Simulation summary

* Na4Zn4BiP3 (Amm2): r2SCAN+rVV10 atomic volume 20.0 A^3/atom
* BaTiO$_2$F$_2$ (#9): r²SCAN atomic volume 14.3 A^3/atom
* LiZnGe (#129): r2SCAN+rVV10 atomic volume 16.5 A^3/atom [measured: LiZnGe (P-6m2): volume = 16.49 Å³/atom (diffraction)]
* LaRhGe (#62): r²SCAN atomic volume 20.4 A^3/atom
* Li$_2$Al (#63): r²SCAN atomic volume 16.7 A^3/atom
* H$_2$B$_2$P$_2$O$_7$ (#5): r²SCAN atomic volume 10.7 A^3/atom
* Ag$_4$BrCl$_3$ (#221): HSE atomic volume 22.7 A^3/atom
* Mg$_2$PoI$_2$ (#166): HSE06+D3 atomic volume 30.2 A^3/atom
* HfTaH$_4$ (#123): r²SCAN atomic volume 8.1 A^3/atom
* Ge$_2$ClF$_3$ (#164): r2SCAN+rVV10 atomic volume 17.4 A^3/atom
* cubic BaPbO$_3$: r2SCAN+rVV10 atomic volume 15.6 A^3/atom [measured: BaPbO3 (C2/m): volume = 15.47 Å³/atom (diffraction)]
* Si$_2$P$_3$ (#44): r²SCAN atomic volume 20.0 A^3/atom
* YbAuCd (#189): r²SCAN atomic volume 22.9 A^3/atom [measured: YbAuCd (Pnma): volume = 23.12 Å³/atom (diffraction)]
* Mo$_5$SiP$_2$ (#140): r²SCAN atomic volume 13.9 A^3/atom
* RbK₇GaSn (P3m1, trigonal): r²SCAN atomic volume 63.0 A^3/atom
* Pd$_5$SnAs (#123): r²SCAN atomic volume 16.2 A^3/atom
* KZn₄As₃ (R3̄m, rhombohedral): r²SCAN atomic volume 21.8 A^3/atom
* RbKNa$_2$Br$_4$ (#166): r2SCAN+rVV10 atomic volume 31.1 A^3/atom
* TaVH$_3$ (#129): r²SCAN atomic volume 7.7 A^3/atom
* CaPdHg$_2$ (#225): r²SCAN atomic volume 21.2 A^3/atom
* Hg24Pb17Se11 (Amm2): r²SCAN atomic volume 28.3 A^3/atom
* SrCaNi$_2$P$_2$ (#194): r²SCAN atomic volume 18.8 A^3/atom
* CH$_3$Cl (#36): r2SCAN+D4 atomic volume 11.6 A^3/atom
* Lu$_2$RhIn$_8$ (#123): r²SCAN atomic volume 22.8 A^3/atom